V$_{5}$Zn [Cmmm] was studied in PET-OMAD-S (machine-learned potential), where its volume equals 13 Å³/atom. Within BEEF-vdW, P$_{2}$Te [P2$_{1}$/m] is found to have a volume of 26 Å³/atom. SrW$_{2}$O$_{6}$ [C2/m] (biaxial ε$_{∥}$ = -1.5%, (001) plane) was studied in BLYP, where its volume equals 15 Å³/atom. Within HSE06+D3, In$_{2}$Br$_{5}$Cl [P1] is found to have a volume of 32 Å³/atom. zinc-blende BP (biaxial ε$_{∥}$ = -2.4%, (111) plane) was studied in PET-MAD-S 1.6 (machine-learned potential), where its volume equals 11 Å³/atom. Experiment gives unstrained BP (F-43m) a volume of 11.68 Å³/atom (diffraction). YInSc$_{2}$Te$_{2}$ [P4mm] (biaxial ε$_{∥}$ = +0.8%, (001) plane) was studied in HISS+SOC, where its volume equals 27 Å³/atom. Pt$_{2}$PdAl [P4/mbm] was studied in DFT (PBEsol), where its volume equals 15 Å³/atom. ScInGa$_{2}$N$_{4}$ [Cm] was studied in DFT (PBEsol), where its volume equals 11 Å³/atom. VRh3 [Pm-3m] (+2.4% uniaxial strain along [001]) was studied in DFT (PBEsol), where its volume equals 13 Å³/atom. In the lab, unstrained VRh3 (Pm-3m) shows a volume of 13.55 Å³/atom (diffraction). Pt$_{2}$CuAl [P4/mmm] was studied in optPBE-vdW, where its volume equals 14 Å³/atom. Within Stillinger-Weber (force field), Cd3HgZn2Te6 [P3m1] (at 1.5 GPa) is found to have a volume of 31 Å³/atom. AlB2N3 [Cm] (at 8 GPa) was studied in r2SCAN+rVV10, where its volume equals 8 Å³/atom. Mg$_{2}$LaHg$_{2}$ [Fmmm] was studied in DFT (PBEsol), where its volume equals 25 Å³/atom. Li$_{5}$In$_{4}$ [P-3m1] was studied in DFT (PBEsol), where its volume equals 19 Å³/atom. Within DFT-LDA, MgBe$_{3}$Te$_{4}$ [P-43m] is found to have a volume of 24 Å³/atom. cubic PbTiO3 [Pm-3m] was studied in HSE06 hybrid DFT, where its volume equals 12 Å³/atom. Experiment gives PbTiO3 (P4mm) a volume of 12.66 Å³/atom (90 K, diffraction). Within PET-OMat-S (machine-learned potential), Mg$_{5}$ScPd$_{3}$Zn$_{3}$ [Imm2] is found to have a volume of 17 Å³/atom. Within r2SCAN meta-GGA, Y$_{3}$Pd$_{2}$Cu [P4/mmm] is found to have a volume of 21 Å³/atom. Within r2SCAN meta-GGA, InSb2O4Br [P4/mmm] is found to have a volume of 16 Å³/atom. Within r2SCAN+SOC, Li$_{3}$NbO$_{4}$ [I4/mmm] (external pressure of 6 GPa) is found to have a volume of 8 Å³/atom. Experiment gives Li3NbO4 (C2/m) at ambient pressure a volume of 9.39 Å³/atom (20 K, diffraction). Within PET-OMat-S+D3(BJ) (machine-learned potential), CsBiS$_{2}$ [R3m] is found to have a volume of 30 Å³/atom. Within DFT (PBEsol), Nb4B2SnTe [P-6m2] is found to have a volume of 16 Å³/atom. LaLuCu$_{2}$O$_{2}$Se$_{2}$ [P4mm] was studied in DFT (PBEsol), where its volume equals 16 Å³/atom. Cs2S2O5 [P1] was studied in r2SCAN meta-GGA, where its volume equals 23 Å³/atom.